First-principles data

## FePt<sub>3</sub>Ni<sub>2</sub> in Cmmm, No. 65, neutral nickel vacancy (V<sub>Ni</sub>) (site 2 of 3), 36-atom supercell, elemental reference states
PET-OMat-S (machine-learned potential) results
formation energy: 1.20 eV

## GaSe in P-6m2, No. 187
r2SCAN+D3(BJ) results
lattice constant a: 3.753 Å
lattice constant c: 16.07 Å
lab value: a = 3.749, c = 15.907 Å (epsilon-GaSe, hexagonal layered, powder X-ray diffraction)